{"compound": "Sc3AlN4", "space_group": "#166", "system": "+2% biaxial strain in the (0001) plane", "method": "r2SCAN", "computed band gap [eV]": 0.59}
{"compound": "CuAgB2S2Se2", "space_group": "#5", "system": "-1.6% biaxial strain in the (010) plane", "method": "HSE06", "computed smallest direct gap [eV]": 2.895}
{"compound": "zincblende CdTe", "method": "r2SCAN", "mean lattice thermal conductivity at 300 K [W/(m K)]": 6.500, "mean lattice thermal conductivity at 300 K with a single isotope of each element [W/(m K)]": 6.640, "experiment": "thermal conductivity = 7.5 W/(m K) (300 K)"}
{"compound": "BaSrMg4", "space_group": "#44", "method": "HISS", "density of states within about 0.2 eV of the Fermi level [states/eV per atom]": 0.679}
{"compound": "Mo3IrCuAl3", "space_group": "#156", "method": "BLYP", "remark": "doubtful: the average over energy may be far from the value at the Fermi level itself, and can even change the other way", "density of states within about 0.2 eV of the Fermi level [states/eV per atom]": 0.594}
{"compound": "LaTaO4", "space_group": "I41/a", "system": "+3.6% biaxial strain in the (001) plane, other dimensions held", "method": "PET-OMat-S (machine-learned potential)", "remark": "without LO-TO splitting", "top optical phonon [cm⁻¹]": 776, "experiment": "unstrained LaTaO4 (P21/c): highest zone-centre phonon = 832 cm⁻¹ (polycrystal, 97.5% dense, infrared reflectivity fit)"}
{"compound": "HfZn5", "space_group": "#65", "method": "PBEsol", "elastic Debye temperature [K]": 327.0}
{"compound": "Y2IrPdC", "space_group": "#123", "method": "PBEsol", "energy of formation [eV per atom]": -0.67}